First-principles data

1. CsCl-type cesium auride: HSE06 hybrid DFT volume 42.0 Å³/atom [measured: volume = 38.60 Å³/atom (293 K, diffraction)]
2. NaBaP3O9 in P212121: vdW-DF3-opt2 volume 13.9 Å³/atom [measured: volume = 14.02 Å³/atom (diffraction)]
3. orthorhombic dicobalt silicide: RPBE volume 10.9 Å³/atom [measured: volume = 10.89 Å³/atom (diffraction)]
4. USi2 in I41/amd: GGA-PBE volume 18.0 Å³/atom [measured: volume = 18.14 Å³/atom (diffraction)]
5. rhombohedral sulfur in R-3: r2SCAN+D4 volume 23.6 Å³/atom [measured: volume = 24.10 Å³/atom (diffraction)]
6. Th3P4-type Nd3Te4: vdW-DF-cx volume 29.8 Å³/atom [measured: volume = 29.95 Å³/atom (diffraction)]
7. α-sodium thioantimonate: optB86b-vdW volume 22.9 Å³/atom [measured: volume = 23.39 Å³/atom (diffraction)]
8. holmium cobaltite (HoCoO3) in Pnma: DFT-LDA volume 9.6 Å³/atom [measured: volume = 10.27 Å³/atom (diffraction)]
9. hcp zinc: LAK volume 15.3 Å³/atom [measured: volume = 15.21 Å³/atom (diffraction)]
10. perovskite KNiF3 in Pm-3m: r2SCAN+D3 volume 12.6 Å³/atom
11. cubic calcium fluoride: r2SCAN0 volume 13.3 Å³/atom [measured: volume = 13.59 Å³/atom (diffraction)]
12. α-PbAlO(BO3): r2SCAN+rVV10 volume 11.4 Å³/atom [measured: volume = 11.33 Å³/atom (diffraction)]